Computed values

With r2SCAN, we obtain for rhombohedral Rb5CuSb2 in #166 an average volume per atom of 40.0 Å³/atom.

Calculations on cubic LiMgPdSn in #216 with r2SCAN yield an average volume per atom of 16.8 Å³/atom. Measurements on it find a volume of 16.54 Å³/atom (diffraction).

With r2SCAN+SOC, we obtain for rhombohedral Ga4AlPSb4 in #160 an average volume per atom of 27.2 Å³/atom.

Calculations on B8 AlAs (under biaxial strain of -1.2% in the (0001) plane) with HSE06 yield an average volume per atom of 17.7 Å³/atom. Experimentally, unstrained AlAs (F-43m) has a volume of 22.67 Å³/atom (diffraction).

Calculations on Mg7HgO8 in Cmmm with r2SCAN yield an average volume per atom of 10.1 Å³/atom.

With r2SCAN, we obtain for In2Al2N3As in Cm an average volume per atom of 15.5 Å³/atom.

Calculations on Ba2CaSe3 in P-3m1 with r2SCAN yield an average volume per atom of 33.0 Å³/atom.

Calculations on SrLaCu in Cmcm with PBEsol yield an average volume per atom of 32.8 Å³/atom.

With PET-MAD-S 1.6 (machine-learned potential), we obtain for orthorhombic Cu2SnTe3 in #44 (under biaxial strain of -1.6% in the (001) plane) an average volume per atom of 28.4 Å³/atom.

Calculations on cubic Ba2TiSnO6 in #225 with LDA yield an average volume per atom of 12.9 Å³/atom.

Calculations on NbMo in Cmmm with r2SCAN yield an average volume per atom of 16.7 Å³/atom.

With r2SCAN, we obtain for orthorhombic Ba2PdO4 in #65 an average volume per atom of 19.4 Å³/atom.

With EAM (force field), we obtain for Ti6MoWCo4 in I4/mmm an average volume per atom of 15.1 Å³/atom.

With r2SCAN, we obtain for hexagonal Ca3Al4Zn2 in #189 an average volume per atom of 21.6 Å³/atom.

With LDA, we obtain for monoclinic SnSi4 in #12 an average volume per atom of 21.9 Å³/atom.

With MACE-MPA-0 (machine-learned potential), we obtain for monoclinic LuH2S2Cl in #11 (remark: doubtful: it relaxed to a cell whose proportions differ from the given one's by over 8%) an average volume per atom of 17.7 Å³/atom.